Calculations on the (100) ZrGe2SiO8 surface (Cmmm, No. 65) (9.3 Å thick film) with PBE yield an electron affinity of 5.74 eV.

As measured, LiTaO3 (R3c) has a volume of 10.56 Å³/atom (diffraction). Calculations on LiNbO3-type LiTaO3 with WC yield a volume of 10.5 Å³/atom.

Calculations on N replacing C (N_C) (site 4 of 5) in ordered Sn0.2Si0.8C (P3m1, No. 156) (substitution level 1/15) with PBE yield a calculated widest gap near the Fermi level of 0.455 eV and a calculated gap between filled and empty levels of 0.000 eV.

Calculations on a sheet of Ga2TeSe (P3m1) (4 layers) with PBE+D3(BJ) yield an ionization energy of 4.72 eV.

With PBE+D3(BJ), we obtain for I substituting for Se in Ga4SeS3 (P3m1) (under -2.4% of biaxial strain in the (0001) plane, 1 in 4) a lattice constant a of 3.546 Å, a lattice constant c of 15.85 Å, a mean distance from the doped site to its 3 nearest neighbours of 2.751 Å and a change in volume per atom of 0.119 %.

With PBE, we obtain for Ge substituting for P in Li3PS4 (Fmm2) (under -0.75% of biaxial strain in the (110) plane (on the ordered crystal's own axes), 1 in 4) a lattice constant a of 7.837 Å, a lattice constant b of 8.091 Å, a lattice constant c of 10.12 Å, a mean distance from the doped site to its 4 nearest neighbours of 2.232 Å and a change in volume per atom of 1.236 %.

Calculations on the neutral Ti vacancy (V_Ti) in TiWN (P3m1, No. 156) (27-atom host supercell, chemical potentials taken from the elemental phases) with MACE-MPA-0 (machine-learned potential) yield a formation energy of 3.01 eV.

With PBE, we obtain for SrCaTiSnO6 (I-4) a volume of 12.6 Å³/atom.

With PBE, we obtain for Si3Ge2C (Pm, No. 6) a density of states within about 0.4 eV of the Fermi level of 0.126 states/eV per atom and an energy of mixing from SiGe and SiC in the Pm structure of 143.5 meV/atom.

Calculations on AlGaO3 (R3c, No. 161) with PBEsol yield a lattice constant a of 4.893 Å, a lattice constant c of 13.21 Å, a density of 5.264 g/cm³, a mean distance to the nearest neighbour of 1.886 Å and a shortest distance between two atoms of 1.878 Å.

With PBE+D3(BJ), we obtain for a neutral Ta-on-Mo antisite (site 1 of 2) in TaMo3S8 (P-6m2) (36-atom cell, from the pure elements) a formation energy of -0.48 eV.

Calculations on a sheet of BiSbTe3 (C2/m) (1 layer) with PBE+D3(BJ) yield an ionization energy of 5.09 eV.

Calculations on ordered CdTe0.125Se0.75S0.125 (F-43m, No. 216) with PET-OMat-S+D3(BJ) (machine-learned potential) yield a shear modulus (Hill average) of 13.89 GPa, a Young's modulus (Hill average) of 38.06 GPa, a highest zone-centre vibration of the computed cell of 243.7 cm⁻¹, an energy of mixing from Cd4Se3S and Cd4TeSe3 in the P-43m structure of 5.518 meV/atom, a Poisson's ratio (Hill average) of 0.370 and a longitudinal speed of sound in a polycrystal of 3.503 km/s.

With PBEsol, we obtain for the (001) MnReGe2 surface (P21, No. 4) (14.4 Å thick film) a calculated band gap of 0.00 eV.

Experiment gives GaAs (F-43m) an electron affinity of 4.07 eV (300 K). Calculations on the (11-20) 2H-GaAs surface (10.0 Å thick film) with HSE06@PBE yield an electron affinity of 3.65 eV.

With PBEsol, we obtain for CoFe3 (P4/mmm) a volume of 11.0 Å³/atom.

As measured, In2O3 (Ia-3) has an ionisation energy of 8.15 eV. Calculations on the (0001) surface of corundum-type In2O3 (R-3c) (9.8 Å film) with AM05 yield an ionization energy of 6.92 eV.

Calculations on ordered BeCd0.5Zn0.5Te2 (Cm, No. 8) with r2SCAN yield a volume of 26.9 Å³/atom.

With PBE, we obtain for neutral antisite Zr on the Hf sublattice (Zr_Hf) in ordered Hf0.5Zr0.5O2 (Pmmn, No. 59) (calculated in a cell of 48 atoms) a mean outward shift of the defect site's first shell of neighbours of 0.014 Å and a largest shift of a host atom of 0.016 Å.

Calculations on SnSi5 (P3m1, No. 156) with revTPSS (remark: doubtful: the gap is so narrow that the bands may be crossed or inverted) yield a calculated smallest direct gap of 0.428 eV.

Calculations on the (100) TiWO4 surface (I-4m2, No. 119) (7.8 Å thick film) with PBEsol yield a work function of 3.88 eV.

Calculations on the (110) TiTaGe2Si2 surface (F222, No. 22) (4.2 Å thick film) with PBEsol yield a density of states within about 0.2 eV of the Fermi level of 0.465 states/eV per atom.

With r2SCAN, we obtain for Ge5Sn7 (Cm, No. 8) a density of states within about 0.4 eV of the Fermi level of 0.104 states/eV per atom.

Calculations on KAg3H2N2 (R3m, No. 160) with PBE (remark: doubtful) yield a density of states within about 0.4 eV of the Fermi level of 0.250 states/eV per atom.

Calculations on Rb2BiSbAl2O7 (P3m1, No. 156) with LDA (remark: doubtful: it includes the strain energy of another functional's geometry) yield a formation energy of -2.27 eV/atom.

Calculations on ordered CdSe0.5S0.5 (Pmn21, No. 31) with PET-MAD-S 1.6+D3(BJ) (machine-learned potential) yield a formation energy of -0.79 eV/atom.

As measured, Au (Fm-3m) has a mean surface energy of 1.35 J/m² (solid-vapor). Calculations on the (111) face-centered cubic Au surface (7.1 Å thick film) with PBE+D4 yield a surface energy of 1.27 J/m2.

With WC, we obtain for Ca3AsSb (Pm-3m, No. 221) a volume of 31.8 Å³/atom.

With PW91, we obtain for ordered AgSbSe1.75S0.25 (R3m, No. 160) (remark: doubtful: it includes the strain energy of another functional's geometry) a formation energy of -0.17 eV/atom.

In experiments on Ge2SSe (alloy, Pnma), the ionisation energy is 5.6 eV (XPS). Calculations on a sheet of Ge2SSe (Pmc21) (3 layers) with HSE06@PBE (remark: doubtful) yield an ionization energy of 4.72 eV.

With LDA, we obtain for a sheet of SnCuO2 (P4mm) (2 layers) (remark: doubtful) a density of states within about 0.2 eV of the Fermi level of 0.410 states/eV per atom.

With PBE, we obtain for Li5Zn (P-62m, No. 189) a density of 1.593 g/cm³, a mean distance to the nearest neighbour of 2.827 Å, a lattice constant a of 5.045 Å, a lattice constant c of 4.732 Å, a mean distance from Li to its 12 nearest neighbours of 2.914 Å and a mean distance from Zn to its 12 nearest neighbours of 2.883 Å.